{"formula": "CaGe₂AsP", "sg": "P2/m", "xc": "r2SCAN+rVV10", "Voigt–Reuss–Hill shear modulus [GPa]": 46.52, "Young's modulus (Voigt–Reuss–Hill average) [GPa]": 110.2, "highest zone-center phonon frequency of the computed cell [1/cm]": 292.6, "alloy formation enthalpy from the R-3m parent compounds CaGe₂P₂ and CaGe₂As₂ [meV atom⁻¹]": 4.501, "Poisson's ratio (Hill)": 0.184}
{"formula": "Zr₃S₂Se₄", "sg": "P3m1", "case": "on the lattice of Ti3S2Se4", "xc": "r2SCAN+D3(BJ)", "mean nearest-neighbor separation [Å]": 2.575, "average Zr-site bond length (6 nearest neighbors) [Å]": 2.590}
{"formula": "Al5BN6", "sg": "P31m", "xc": "AK13", "calculated band-gap energy [eV]": 5.7}
{"formula": "LaBrI2", "sg": "Cmcm", "case": "+1.5% biaxial strain in the (010) plane", "xc": "rVV10", "volume [Å3/atom]": 38}
{"formula": "RbCN", "sg": "Pmmn", "case": "on the lattice of KCN", "xc": "DFT-PBEsol", "ε(0)": 4}
{"formula": "hexagonal chromium heminitride", "xc": "DFT-r2SCAN", "volume [Å3/atom]": 9, "experiment": "volume = 9.97 Å³/atom (diffraction)"}
{"formula": "Mg₂LuAg", "sg": "F-43m", "xc": "DFT-PBEsol", "bulk modulus B_0 [GPa]": 59}
{"formula": "InGa₃AsSb₃", "sg": "R3m", "xc": "HSE12", "calculated band-gap energy [eV]": 0.0}
{"formula": "Ge₂Si", "sg": "Imm2", "case": "-3% uniaxial strain along [001]", "xc": "DFT-PBEsol", "remark": "doubtful: the gap is so narrow that the bands may be crossed or inverted", "calculated direct band gap [eV]": 0.853}
{"formula": "AgSnGaF₆", "sg": "P312", "case": "at 10 GPa", "xc": "DFT-PBEsol", "wavenumber of the lowest-lying optical phonon at the Brillouin zone centre (negative if imaginary) [1/cm]": -106.7, "average ε_∞": 3.478, "directionally averaged long-wavelength refractive index": 1.865}
{"formula": "NbMoCuAl₅", "sg": "Pmm2", "xc": "DFT-r2SCAN", "λ_e-ph": 0.175, "mean free path of electrons at 300 K [nm]": 9.030}
{"formula": "HfS3", "sg": "P21/m", "case": "+4.5% uniaxial strain along [010], other dimensions held", "xc": "HSE06+D3", "calculated band-gap energy [eV]": 2.2, "experiment": "unstrained HfS3 (ZrSe3 type, P21/m): optical gap = 2.8 eV (optical absorption)"}